DFT results

Compound	Symmetry	Case	Method	Remark	Result	expt.
In2Al2PSb3	R3m	-	MACE-MPA-0 (machine-learned potential)	without LO-TO splitting	highest Γ-point phonon frequency 387 1/cm	-
CuSiP2	I-42d	-	MN15-L	-	calculated energy gap 0.00 eV	-
K2Li4LaAcAs4	C2/m	under biaxial strain of +0.5% in the (001) plane	LAK	-	calculated Eg^dir 1.509 eV	-
ZrS (zirconium monosulfide)	P4/nmm	-	rSCAN	-	near-Fermi-level density of states (DOS, window half-width ≈ 0.2 eV) 0.660 states/eV per atom	-
LiTlS2	P-4m2	-	DFT (r2SCAN)	-	mean atomic volume 23.6 A^3/atom	-
LiSr2NTe	P4/mmm	-	DFT-LDA	-	heat of formation -1.14 eV atom⁻¹	-
Hf2ZrTiO8	I-42m	-	hybrid DFT (HSE06)	-	density ρ 7.919 g cm⁻³; mean NN distance 1.971 Å; lattice parameter a 5.014 Å; c 10.41 Å; ⟨d⟩ from the Ti site to its 4 NNs 1.842 Å	-
BaPdSi3	I4mm	-	hybrid DFT (HSE06)	-	heat of formation -0.52 eV atom⁻¹	-
Ta3Ru4Cu	Pmmm	-	DFT (r2SCAN)	-	lattice parameter a 3.229 Å; lattice parameter b 4.309 Å; c 8.632 Å; density ρ 13.97 g cm⁻³; mean NN distance 2.624 Å; d_min(Cu–first shell) 2.692 Å	-
SnPbCd2SeTe3	Pm	-	SevenNet-l3i5 (machine-learned potential)	-	heat of formation -0.38 eV atom⁻¹	-
Fe3Si (triiron silicide)	Fm-3m	-2.4% [001] uniaxial strain	DFT (PBEsol)	-	near-Fermi-level density of states (DOS, window half-width ≈ 0.2 eV) 0.927 states/eV per atom; ⟨vF⟩ 2.036 10⁵ m/s; spin polarization P close to the Fermi level 18.17 %; maximum atom-resolved spin moment 2.471 μB; ΔE vs. the undeformed cell 3.581 meV per atom; applied uniaxial stress (σ > 0 for tension) -4.494 GPa	unstrained Fe3Si (Fm-3m): ordered moment 1.2 μB (for Fe)
3R-NbS2	R3m	-	r2SCAN+D3(BJ)	-	near-Fermi-level density of states (DOS, window half-width ≈ 0.2 eV) 0.924 states/eV per atom; ⟨vF⟩ 2.184 10⁵ m/s	-
YAlCO	R-3m	-	DFT (PBEsol)	-	lattice parameter a 3.444 Å; c 30.79 Å; density ρ 4.533 g cm⁻³; mean NN distance 2.036 Å	-
AuGeP	P3m1	-	hybrid DFT (HSE06)	-	bulk modulus 102 GPa	-
Sn4PbS2Se3	Imm2	1 GPa	DFT (r2SCAN)	-	longest Pb–neighbour distance in the first coordination sphere 3.085 Å; volumetric change -2.585 %	-
BaCuBiTe3	P2_1/m	-	hybrid DFT (HSE06)	-	calculated Eg^dir 1.345 eV	-
FrPtF6	R-3m	under biaxial strain of +2% in the (0001) plane	HSE03	doubtful: the cell isn't fully relaxed	calculated energy gap 0.00 eV	-
GaAlB2AsP3	Pm	-	DFT (PBEsol)	-	empirically estimated Vickers hardness 10.95 GPa; aggregate compressional wave velocity VP 7.445 km s⁻¹; shear sound speed (polycrystalline) 4.460 km s⁻¹; Debye temperature derived from elastic moduli 579.5 K	-
Hf2ZrVN4	P-6m2	-	DFT (PBEsol)	-	lowest zone-center optical phonon frequency (negative if imaginary) 83.10 1/cm; e-ph resistivity at 300 K (I ∥ ab) 100.8 μΩ-cm; phonon-limited resistivity along the c axis at 300 K 37.73 μΩ-cm; electron-phonon coupling constant λ 0.889; electronic mean free path ℓ at 300 K 2.278 nm	-
Nb3Ru2Cu	P4/mmm	-	OFR2	-	calculated energy gap 0.00 eV	-
MgCdSTe	Pmm2	-4.5% biaxial strain in the (001) plane	rSCAN	-	calculated energy gap 1.18 eV	-
LaSbAs2O8	I-4	-	mBJ	-	directionally averaged hole effective mass (harmonic mean) 1.201 m_0	-
TeAsI	P3m1	-	r2SCAN+D3(BJ)	without LO-TO splitting	highest Γ-point phonon frequency 218 1/cm	-
La2Zn2AsP	C2/m	-	DFT (PBEsol)	-	mean atomic volume 20.9 A^3/atom	-
SrMgGa2	Fm-3m	-	sX-LDA	-	mean atomic volume 22.9 A^3/atom	-
Ru2Cu2Zn3Cd	Fmmm	-1% biaxial strain in the (001) plane	DFT (r2SCAN)	-	longest Zn–neighbour distance in the first coordination sphere 2.845 Å; lattice strain perpendicular to the (001) planes 0.871 %	-
SrInClBr2	P21/m	-	DFT (PBEsol)	-	mean atomic volume 32.4 A^3/atom	-
Rb2S (dirubidium sulfide)	P4_2/mnm	-	MACE-MPA-0+D3(BJ) (machine-learned potential)	-	heat of formation -0.98 eV atom⁻¹	Rb2S (Fm-3m): formation enthalpy -361 kJ/mol (298 K)
Ag3As (trisilver arsenide)	Pmmn	-	hybrid DFT (HSE06)	-	near-Fermi-level density of states (DOS, window half-width ≈ 0.2 eV) 0.147 states/eV per atom	-
HgPbSSe	P6_3mc	-	hybrid DFT (HSE06)	-	heat of formation -0.30 eV atom⁻¹	-
Na3AgO2	Ibam	-	DFT (r2SCAN)	-	heat of formation -1.16 eV atom⁻¹	-
La6Zr3O2	I4/mmm	-	DFT (r2SCAN)	-	heat of formation -0.61 eV atom⁻¹	-